{"compound": "C8H18As2O4", "space_group": "No. 12", "system": "at 2 GPa", "method": "PET-MAD-S 1.6+D3(BJ) (machine-learned potential)", "volume [Å³ per atom]": 9.2}
{"compound": "Co1 Cu1 Ir1 Ti1", "space_group": "No. 93", "method": "PBEsol+DMFT", "theoretical VBM–CBM gap [eV]": 0.00}
{"compound": "Br6 Cu2 Mo1", "space_group": "No. 148", "method": "hybrid DFT (HSE06)", "magnetic moment [μB/atom]": 0.22}
{"compound": "AuIn", "space_group": "Pnma", "method": "rev-vdW-DF2", "DOS within ~0.2 eV of EF [states/eV per atom]": 0.279}
{"compound": "Fe7 Ni2", "space_group": "No. 164", "system": "+3.6% biaxial strain in the (0001) plane", "method": "PET-OMat-S (machine-learned potential)", "volume [Å³ per atom]": 12.1}
{"compound": "C8H8OS2", "space_group": "No. 2", "system": "+1.5% biaxial strain in the (001) plane, other dimensions held", "method": "GW (G0W0@r²SCAN)", "theoretical Eg (direct) [eV]": 4.128}
{"compound": "Ca2 O6 Rh1 Zn1", "space_group": "No. 12", "method": "MGGAC", "magnetic moment [μB/atom]": 0.30}
{"compound": "Fe1 Sn2", "space_group": "No. 69", "method": "SevenNet-0 (machine-learned potential)", "volume [Å³ per atom]": 18.6, "experiment": "Fe1 Sn2 (I4/mcm): volume 18.97 Å³/atom (diffraction)"}
{"compound": "Fe3 Sn2", "space_group": "No. 166", "method": "PBEsol+SOC", "DOS within ~0.2 eV of EF [states/eV per atom]": 0.571, "largest atomic spin magnetic moment [μB]": 2.055, "maximum absolute local orbital moment [μB]": 0.059, "experiment": "ordered moment 2.02 μB (rhombohedral, for Fe, 4.2 K)"}
{"compound": "Cu1 Pd1 Ti8 Zn2", "space_group": "No. 139", "method": "hybrid DFT (HSE06)", "DOS within ~0.4 eV of EF [states/eV per atom]": 0.458}
{"compound": "Al3 As1 B3 N3 P2", "space_group": "No. 1", "method": "DFT (r2SCAN)", "heat of formation [eV atom⁻¹]": -0.50}
{"compound": "Ba2InAl", "space_group": "R3m", "method": "PET-OMat-S (machine-learned potential)", "Hill shear modulus [GPa]": 6.05, "VRH-averaged elastic modulus E [GPa]": 14.60, "second-order elastic constant C11 [GPa]": 49.35, "second-order elastic constant C12 [GPa]": 11.69, "second-order elastic constant C13 [GPa]": -0.21, "second-order elastic constant C33 [GPa]": 3.07}
{"compound": "Al2 Ba1 S4", "space_group": "No. 97", "method": "RPA@r²SCAN", "heat of formation [eV atom⁻¹]": -1.86}
{"compound": "N1 Pb1 Pt1", "space_group": "No. 131", "method": "DFT (r2SCAN)", "theoretical VBM–CBM gap [eV]": 0.00}
{"compound": "Ag2 Co1 Cu2", "space_group": "No. 139", "method": "DFT (LDA)", "heat of formation [eV atom⁻¹]": 0.17}
{"compound": "Y2Pt2In", "space_group": "P4/mbm", "system": "+3% biaxial strain in the (001) plane, other dimensions held", "method": "hybrid DFT (HSE06)", "remark": "doubtful", "DOS within ~0.2 eV of EF [states/eV per atom]": 0.400}
{"compound": "BeAg2F4", "space_group": "I-42m", "method": "OFR2", "50th-percentile optical transition energy [eV]": 8.878}
{"compound": "Mo1 Re1 S4", "system": "two-dimensional crystal, +4.5% biaxial strain in its plane", "method": "optB88-vdW", "electron work function [eV]": 4.75}
{"compound": "Co1 Ge1 Ni1", "space_group": "No. 107", "method": "DFT-PBEsol", "volume [Å³ per atom]": 11.3}
{"compound": "Al1 Ru6 Ti5", "space_group": "No. 71", "method": "MACE-MPA-0 (machine-learned potential)", "bulk modulus K [GPa]": 239}
{"compound": "AuCu5", "space_group": "Pmmn", "system": "+1.5% uniaxial strain along [001], other dimensions held", "method": "DFT-PBEsol", "DOS within ~0.4 eV of EF [states/eV per atom]": 0.302, "E_strain [meV per atom]": 1.860, "applied uniaxial stress (σ > 0 for tension) [GPa]": 3.538}
{"compound": "Al5 Au1 Mo1 W1", "space_group": "No. 25", "method": "DFT-PBEsol", "minimum optical phonon frequency ω_min at the Γ point (imaginary modes negative) [cm^-1]": 80.03}
{"compound": "Co1 Ge3 Pd3 Ti2", "space_group": "No. 38", "method": "SevenNet-l3i5 (machine-learned potential)", "bulk modulus K [GPa]": 158}
{"compound": "Ag3 Cr1 H6", "space_group": "No. 12", "method": "PBEsol+DMFT", "theoretical VBM–CBM gap [eV]": 0.00}